DFT results

GeHf2SiTe8 (Pmmm) / PET-OMAD-S (machine-learned potential) / lowest optical phonon at the zone centre (negative if imaginary): -56.17 cm⁻¹
CdInGaSe4 (P222) / DFT-LDA / volume: 25.8 Å³ per atom
MoS2Se2W (P-6m2) / PBE+D3(BJ) / mean electron mass: 0.50 electron masses
elpasolite Cs2LiYCl6 (Fm-3m), +1% biaxial strain in the (110) plane, other dimensions held / HSE06@PBE / computed smallest direct gap: 6.556 eV [observed: unstrained Cs2LiYCl6 (Fm-3m): band gap = 7.5 eV (estimate from optical spectroscopy)]